1. hexagonal Co₃CeB₂ (P6/mmm): DFT-LDA E_f -0.57 eV atom⁻¹
2. tetragonal Sn₂RbBr₅ (I4/mcm): DFT (PBEsol) E_f -1.04 eV atom⁻¹
3. CdCl2-type CoCl2 (R-3m), on the r2SCAN+U+rVV10 structure: r2SCAN0 calculated smallest valence-to-conduction band separation at the same k-point 5.78 eV; vs experiment: optical gap 3.35 eV (single crystal, charge-transfer absorption edge)
4. NaCl-type YbS: r2SCAN0 calculated smallest valence-to-conduction band separation at the same k-point 2.00 eV